Experiment gives ZrO2 (P21/c) a band gap of 5.5 eV. We ran HSE06@PBE on monoclinic zirconium dioxide in P2_1/c and found that its theoretical band-gap energy is 5.6 eV. Experimentally, bulk RuP2 (Pnnm) has a band gap of 0.8 eV (298 K, handbook value). We ran HSE06 on the (100) facet of marcasite-type ruthenium diphosphide in Pnnm (7.7 Å thick layer) (remark: doubtful: the step to a band edge, which was taken from another method's bands, may not hold here) and found that its theoretical band-gap energy is 0.0 eV. Experiment gives In0.5Ga0.5N (alloy, wurtzite, P63mc) a band gap of 1.75 eV (film, 295 K, optical absorption). We ran PBE on ordered In0.5Ga0.5N in P-4m2 and found that its theoretical band-gap energy is 0.2 eV. Measurements on bulk InN (P63mc) find a band gap of 0.7 eV (approximate). We ran LDA on the (110) facet of B1 indium(III) nitride (11.5 Å thick layer) and found that its theoretical band-gap energy is 0.0 eV. Measurements on bulk GaAs (zincblende, F-43m) find a band gap of 1.4 eV. When the (110) facet of zinc-blende gallium(III) arsenide in F-43m (16.3 Å thick layer) is calculated with r²SCAN+D3(BJ)+SOC, the theoretical band-gap energy is 1.0 eV. Experimentally, InP0.6As0.4 (alloy, F-43m) has a band gap of 0.93 eV (film, 4 K, photoluminescence). We ran rev-vdW-DF2 on the (11-20) facet of ordered InP0.6As0.4 in R3m (8.4 Å thick layer) and found that its theoretical band-gap energy is 1.1 eV. When PbCO3 (Pnma) is measured, the band gap is 4.4 eV. When cerussite (lead carbonate) is calculated with HSE06@PBE, the theoretical band-gap energy is 4.9 eV. We ran PBEsol on the (100) facet of CuNaSe in P4/nmm (6.0 Å thick layer) and found that its theoretical band-gap energy is 0.3 eV. We ran HSE06 on a sheet of Hf4SeS7 and found that its theoretical band-gap energy is 1.8 eV. Measurements on bulk Ge2SSe (alloy, Pnma) find a band gap of 1.38 eV (polarised absorption and photoreflectance). When a sheet of Ge2SSe in P21/m (2 layers) is calculated with GLLB-SC, the theoretical band-gap energy is 2.0 eV. We ran PBEsol on the (010) facet of ordered Ta0.5Nb0.5WO4 in Cmm2 (7.0 Å thick layer) and found that its theoretical band-gap energy is 0.0 eV. When ordered Sn0.5Ge0.5Se0.5Te0.5 in R3m is calculated with HSE06@PBE, the theoretical band-gap energy is 0.3 eV. In experiments on Ga0.2Al0.8Sb (alloy, F-43m), the band gap is 1.49 eV (300 K, cast ingot, p-type 8.6e17 to 2.8e18 cm-3, optical). When ordered Ga0.2Al0.8Sb in Imm2 is calculated with HSE06@PBE, the theoretical band-gap energy is 1.5 eV. We ran vdW-DF-C09 on the (11-20) facet of Al2CHf4N in P-3m1 (8.0 Å thick layer) and found that its theoretical band-gap energy is 0.0 eV. We ran RPBE on a thin film exposing the (110) face of aluminum antimonide (thickness ~9 Å, As replacing the outermost Sb atoms) and found that its theoretical band-gap energy is 0.9 eV. We ran optB88-vdW on the (100) facet of ordered Sr0.5Ca0.5H2 in Pmn2_1 (9.3 Å thick layer) and found that its theoretical band-gap energy is 3.4 eV. We ran r2SCAN on a (010) film of PtGe2 (about 12 Å thick) and found that its theoretical band-gap energy is 0.0 eV. When the (11-20) facet of C2ScTa in R-3m (9.6 Å thick layer) is calculated with PBEsol, the theoretical band-gap energy is 0.0 eV. As measured, bulk SiO2 (quartz, P3121) has a band gap of 9.0 eV (approximate). We ran PBEsol on the (0001) facet of α-quartz silicon dioxide (5.4 Å thick layer) and found that its theoretical band-gap energy is 3.5 eV. When the (100) facet of N2VW in Imm2 (8.5 Å thick layer) is calculated with PBE, the theoretical band-gap energy is 0.0 eV. When the (111) facet of AgTi3 in Pm-3m (4.7 Å thick layer) is calculated with PBEsol, the theoretical band-gap energy is 0.0 eV. We ran HSE06@PBE on the (010) facet of HfO7SiY2 in Cm (4.6 Å thick layer) and found that its theoretical band-gap energy is 4.7 eV. We ran PBE on the (010) facet of ordered Hf0.5Zr0.5O2 in P2_1/m (5.4 Å thick layer) and found that its theoretical band-gap energy is 3.7 eV. When a two-dimensional crystal of S10Sn3Ti2 in C2/m (number of layers: 1) is calculated with PBE+D3(BJ), the theoretical band-gap energy is 0.9 eV.